Computed values

Formula  Space group  measured  Functional  Result
rutile zinc fluoride  -  shear modulus = 39.37 GPa (rutile, 296 K, Hill average from single-crystal elastic constants, ultrasonic pulse), Poisson's ratio = 0.334 (rutile, 296 K, Hill average from single-crystal elastic constants, ultrasonic pulse), C11 = 125.5 GPa, C12 = 91.8 GPa, C13 = 83 GPa  r2SCANh  isotropic shear modulus 38.7 GPa; isotropic Young's modulus 105 GPa; isotropic Poisson's ratio 0.354; elastic constant C11 136 GPa; elastic constant C12 108 GPa; elastic constant C13 98.7 GPa
Hf5 Sn3  P63/mcm  volume = 21.79 Å³/atom (diffraction)  optB86b-vdW  volume 21.6 Å³/atom